Computed values

PBEsol gives orthorhombic intermetallic RuNi4 (Immm) a formation energy of 0.07 eV/atom. r2SCAN gives cubic zirconium copper sulfide ZrCu3S4 (P-43m) ((001) biaxial strain, ε∥ = -1.5%, ε⊥ = 0) a mean distance to the nearest neighbour of 2.386 Å, a shortest distance from Cu to its first shell of neighbours of 2.384 Å and a longest distance from Cu to its first shell of neighbours of 2.385 Å. vdW-DF-cx predicts that cubic copper(I) tetrathiophosphate (P-43m) has a shear modulus (Hill average) of 28.34 GPa, a Young's modulus (Hill average) of 76.45 GPa, an elastic constant C11 of 107.1 GPa, an elastic constant C12 of 72.91 GPa, an elastic constant C44 of 39.77 GPa and a Poisson's ratio (Hill average) of 0.349. PBEsol predicts that orthorhombic intermetallic Sc3NbMn4 (Pmmm) has a density of 6.118 g/cm³, a mean distance to the nearest neighbour of 2.634 Å, a lattice constant a of 3.090 Å, a lattice constant b of 4.436 Å, a lattice constant c of 8.860 Å and a mean distance from the Sc site to its first shell of neighbours of 2.863 Å. r2SCAN+D3(BJ) predicts that monoclinic C2H5N7O4 (P2_1/c) has a volume of 9.2 Å³/atom. Experiment gives it a volume of 9.37 Å³/atom (153 K, diffraction). r2SCAN+D4 gives tetragonal SrNa4Te2F2 (P4/mmm) a hole mass (harmonic mean over directions) of 1.017 m_e. DD-RSH-CAM predicts that tetragonal indium(II) oxide (P4_12_12) has a calculated band gap of 4.29 eV. PBEsol gives V4C3 (R-3m) a volume of 9.5 Å³/atom. N12 gives half-Heusler ErNiBi (F-43m) a density of states within about 0.2 eV of the Fermi level of 2.851 states/eV per atom, a mean Fermi velocity of 0.696 10⁵ m/s, a spin polarisation near the Fermi level of -88.34 % and a largest spin moment on one atom of 2.469 μB. LDA gives tetragonal intermetallic Pt3PdNi4 (P4mm) a volume of 12.4 Å³/atom. HSE06 predicts that SnAsS3 (C2/m) (remark: doubtful) has an extinction coefficient at 589 nm of 0.003 and a refractive index at 193 nm of 1.685. r2SCAN predicts that HfZr3O8 (C222) has a volume of 14.2 Å³/atom. PET-OMat-S (machine-learned potential) gives monoclinic ZnPbSeTe (P2/m) a bulk modulus of 45 GPa. optB88-vdW gives monoclinic SnCdCs2TeSe3 (Cm) (lattice parameters set to Cs2ZnSnTeSe3 values) (remark: doubtful) an electron effective mass of 0.54 m_e. r2SCAN+D3(BJ) gives trigonal TiHf4SSe9 (P3m1) a formation energy of -1.51 eV/atom. MEAM (force field) predicts that monoclinic intermetallic Co5Cu (P2/m) has a lowest optical phonon at the zone centre (negative if imaginary) of 124.9 cm⁻¹.